Computed values

Q: What does LDA give for cubic perovskite PbSnO3 [Pm-3m, cubic]?
A: The calculated band gap is 1.1 eV.
Experimentally, PbSnO3 (Fd-3m) has a band gap of 2.8 eV (powder, UV-vis diffuse reflectance).

Q: What does LDA give for ordered Sn1.5Si0.5Pb [P3m1, trigonal]?
A: The formation energy is 0.2 eV per atom.

Q: What does PBEsol give for CsRbPb2Br6 [P4/mmm]?
A: The hole mass (harmonic mean over directions) is 0.128 m_e.

Q: What does PBEsol give for ordered Sc0.5Ga0.5N [P-4m2, tetragonal]?
A: The static dielectric constant is 12.

Task: estimate the PBEsol result for Nb2Mo3 [C2/m, monoclinic] (+1% axial strain in the [100] direction).
Answer: density of states within about 0.2 eV of the Fermi level 0.546 states/eV per atom, energy relative to the unstrained cell 1.058 meV/atom and uniaxial stress, positive in tension 1.947 GPa

Q: What does MACE-MPA-0 (machine-learned potential) give for MgSnN2 [R3m, rhombohedral] (remark: without LO-TO splitting)?
A: The highest zone-center phonon frequency is 633 cm⁻¹.

Q: What does PET-OMAD-S (machine-learned potential) give for Zn5Sn [R32, rhombohedral] (at 5 gigapascals)?
A: The volume is 16 Å³ per atom.

Task: estimate the HSEsol result for a two-dimensional structure of ordered W0.5Mo0.5Se3.
Answer: calculated band gap 0.0 eV

Task: estimate the PET-OMat-S (machine-learned potential) result for ordered Sc0.625Al0.375N [C2/m, monoclinic].
Answer: volume 10 Å³ per atom

Q: What does LDA give for a sheet of GeBi2Te4 (+1.6% biaxial strain in its plane) (remark: doubtful)?
A: The electron affinity is 5.3 eV.

Q: What does r²SCAN give for Zr3Ga2 [P4/mbm, tetragonal] (shear strain of +1.5% between the [100] and [001] directions)?
A: The density of states within about 0.2 eV of the Fermi level is 1.051 states/eV per atom, the energy relative to the unstrained cell is 1.260 meV/atom and the shear stress is 1.365 GPa.

Task: estimate the PBE result for ordered Si2.25Ge0.75N4 [P1, triclinic].
Answer: static dielectric constant 9